First-principles data

PBE predicts that BaSrF4 in P4/mmm has a lattice parameter a of 4.278 angstrom, a length of lattice vector c of 6.107 angstrom, a crystallographic density Dx of 4.471 g cm⁻³, an average distance from each atom to its closest neighbor of 2.595 angstrom, a shortest center-to-vertex distance in the Ba coordination polyhedron of 2.680 angstrom and a maximum distance from Ba to its first-shell neighbors of 2.680 angstrom. PBE gives Ba2MnHgS4 in P4/mmm (moments aligned ferromagnetically) a lattice parameter a of 4.725 angstrom, a length of lattice vector c of 10.79 angstrom, a crystallographic density Dx of 4.539 g cm⁻³ and an average distance from each atom to its closest neighbor of 2.581 angstrom. r²SCAN gives GeSb2Se2Te2 in Imm2 (pressurized to 2 GPa) a lattice parameter a of 5.733 angstrom, a b-axis lattice constant of 5.949 angstrom, a length of lattice vector c of 11.75 angstrom, a crystallographic density Dx of 6.043 g cm⁻³, an average distance from each atom to its closest neighbor of 2.686 angstrom and a shortest center-to-vertex distance in the Se coordination polyhedron of 2.421 angstrom. PBEsol gives potassium chromite in C2/m a lattice parameter a of 5.207 angstrom, a b-axis lattice constant of 3.050 angstrom, a length of lattice vector c of 6.153 angstrom, a crystallographic density Dx of 4.370 g cm⁻³, an average distance from each atom to its closest neighbor of 2.166 angstrom and an interaxial angle β in the conventional cell of 106.8 degrees. PBEsol gives Ge3N4 in P31c (-2.25% uniaxial strain along [1-100]) a lattice parameter a of 8.102 angstrom, a length of lattice vector c of 5.976 angstrom, a crystallographic density Dx of 5.278 g cm⁻³, an average distance from each atom to its closest neighbor of 1.828 angstrom, a shortest center-to-vertex distance in the N coordination polyhedron of 1.820 angstrom and a maximum distance from N to its first-shell neighbors of 1.851 angstrom. In the lab, unstrained Ge3N4 (P31c) shows a = 8.202, c = 5.941 Å (powder). In the lab, unstrained Ge3N4 (α, P31c) shows a density of 5.25 g/cm³. PBE gives Ti5NiAs2 in I4/mcm a lattice parameter a of 9.944 angstrom and a length of lattice vector c of 4.972 angstrom. r²SCAN gives a sheet of Hf2ZrS4Se2 a lattice parameter a of 3.702 angstrom, a b-axis lattice constant of 19.20 angstrom, an average distance from each atom to its closest neighbor of 2.570 angstrom, a separation of the outermost nuclei along the surface normal of 3.160 angstrom, a shortest center-to-vertex distance in the S coordination polyhedron of 2.536 angstrom and a maximum distance from S to its first-shell neighbors of 2.570 angstrom. PBE gives Ni6GeSi in P4/mmm (-1% equibiaxial strain in (001)) a lattice parameter a of 3.506 angstrom, a length of lattice vector c of 7.157 angstrom, a crystallographic density Dx of 8.548 g cm⁻³, an average distance from each atom to its closest neighbor of 2.472 angstrom, a shortest center-to-vertex distance in the Ni coordination polyhedron of 2.470 angstrom and a maximum distance from Ni to its first-shell neighbors of 2.540 angstrom.